Simulation summary

Crystal; Symmetry; System; measured; Method; Remark; Result
tetragonal HgCdSiTe4; P-42_1m, No. 113; -; -; DFT (r2SCAN); -; volume 34.8 Å^3/atom
rhombohedral Sr4AlSi7; R3, No. 146; -; -; r2SCAN, from the Fermi surface; -; average plasma frequency 1.97 eV
rhombohedral Na3SCl; R3c, No. 161; -; -; r2SCAN+rVV10; -; "crystallographic density D_x 1.80 g/cm^3; energy relative to competing phases 92 meV/atom; cohesive energy per atom 3.09 eV/atom"
orthorhombic PrMgPdZn3; Amm2, No. 38; -; -; DFT (r2SCAN); -; volume 18.6 Å^3/atom
rhombohedral AuAlSe2; R-3m, No. 166; -; -; QSGW; -; computed bandgap 2.71 eV
LaB3O6; C2/c; compare: structure; volume = 10.53 Å³/atom (diffraction); DFT (LDA); -; "V_0 (LDA) 10.10 Å^3/atom; E_form calculated within the LDA -3.084 eV/atom"
monoclinic Sr2CdZn3P4; Pm, No. 6; -; -; DD-r2SCANH with spin-orbit coupling; -; computed bandgap 1.57 eV
KAu3S2; P-3m1; -; -; DFT (r2SCAN); without LO-TO splitting; top zone-centre optical mode 338 cm⁻¹